Computed values

crystal	space group	system	functional	result	observed
HfTa2C3	P63/mcm	-	r2SCAN meta-GGA	shear modulus G 193 GPa; E 478 GPa	-
Cu2Mg7Zn19Te27	Imm2	-	r2SCAN meta-GGA	net spin moment 0.0 μ_B/atom	-
SrGdO2F	Pnma	-	an estimate of Ce³⁺'s light (r2SCAN+U ΔSCF and a learned potential's force constants, scaled to measurement)	estimated Eem (Ce³⁺, 5d→4f) 2.19 eV	-
chalcopyrite silver aluminum telluride	-	-	HSE06 with spin-orbit coupling	theoretical energy gap 1.9 eV	band gap = 2.3 eV
UPt5	F-43m	-	r2SCAN meta-GGA	formation energy -0.6 eV/atom	-
Sr4Ce4O11(O2)	P1	-	r2SCAN meta-GGA	bulk modulus B0 119 GPa	-
PdZr2S4	C2/m	-	r2SCAN meta-GGA	density ρ 4.69 g/cm3; energy relative to competing phases -3 meV atom⁻¹; cohesive energy 5.45 eV/atom	-
Ga2Te2S	Cc	substitutional germanium impurity at the gallium site (Ge_Ga)	the study of a defect in HSE06 (with r2SCAN+rVV10's lattice and size correction)	EC − ED for Ge (HSE06) 1.05 eV; acceptor transition level of the defect above the valence band maximum (HSE06) 1.35 eV; deepest defect energy level above the VBM or below the CBM, whichever is closer (DFT-HSE06) 1.05 eV	-
Li3TlGa2O6	Pmc2_1	-	HSE06 hybrid DFT	theoretical smallest direct gap 2.31 eV; theoretical band-gap energy (incl. SOC) 2.32 eV	-
HgPaF7	P21/m	-	r2SCAN+rVV10	density ρ 7.73 g/cm3; energy relative to competing phases -19 meV atom⁻¹; cohesive energy 4.77 eV/atom	-
CsSe4S5	P-1	-	DFT (PBEsol)	volume 27 Å³ per atom	-
ZnIn3Al3SnN8	P1	-	r2SCAN+rVV10	net spin moment 0.0 μ_B/atom	-
HfTaC2	Fd-3m	neutral carbon monovacancy (V_C), C-rich regime	r2SCAN meta-GGA	defect formation energy 1.2 eV	-
calcium selenide (CaSe)	P6_3/mmc	(11-28)-oriented surface	r2SCAN meta-GGA	γ_surf 0.6 J/m2	-
La3GaOS5	Pnma	-	r2SCAN meta-GGA	theoretical energy gap 1.5 eV	band gap = 2.3 eV (diffuse reflectance)
LuAlTe3	Pnma	-	HSE06+D3	net spin moment 0.0 μ_B/atom	-
Lu2MnSi4	Amm2	neutral Mn vacancy	r2SCAN meta-GGA	net moment change per monovacancy (ΔM_vac) 2.34 μB	-
KBaZnAlTe4	I222	-	r2SCAN+rVV10	shear modulus G 21 GPa; E 53 GPa	-
Ba24Zr3RuO31S	Cm	-	r2SCAN meta-GGA	formation energy -2.8 eV/atom	-
Ac4SbSi2O8Cl	P2_1/m	-	r2SCAN+rVV10	formation energy -3.3 eV/atom	-
K2Cu2SnO4	C2/c	-	r2SCAN meta-GGA	net spin moment 0.0 μ_B/atom	-
ThNiCu2	R-3m	(02-21) surface, no spin	r2SCAN meta-GGA	γ_surf 1.4 J/m2	-
copper ferrite (CuFe2O4)	P4_122	-	r2SCAN meta-GGA	formation energy -1.4 eV/atom	CuFe2O4 (phase not stated): formation enthalpy = -230.69 kcal/mol (single crystal, 298 K)
BaSrZrNbO6	R-3	-	r2SCAN meta-GGA	bulk modulus B0 120 GPa	-
CdPtO3	R-3	-	r2SCAN meta-GGA	shear modulus G 42 GPa; E 115 GPa	-
SrAgAsS3	P2_13	-	r2SCAN meta-GGA	formation energy -1.0 eV/atom	-
CaSiS3	C2/c	-	r2SCAN+rVV10	net spin moment 0.0 μ_B/atom	-
copper metasilicate (CuSiO3)	P-1	-	r2SCAN+U+rVV10	volume 11 Å³ per atom	CuSiO3 (R-3): volume = 15.50 Å³/atom (diffraction)
Li4NH	I41/a	-	HSE06 hybrid DFT	net spin moment 0.0 μ_B/atom	-
(001) Ta2Ru3Cd4 surface	I4/mmm	-	r2SCAN meta-GGA	γ_surf 0.6 J/m2	-
Ca9In2O12	Cmcm	-	HSE06 hybrid DFT	theoretical smallest direct gap 4.19 eV	-
RbSbO3	R-3	-	r2SCAN+rVV10	bulk modulus B0 76 GPa	-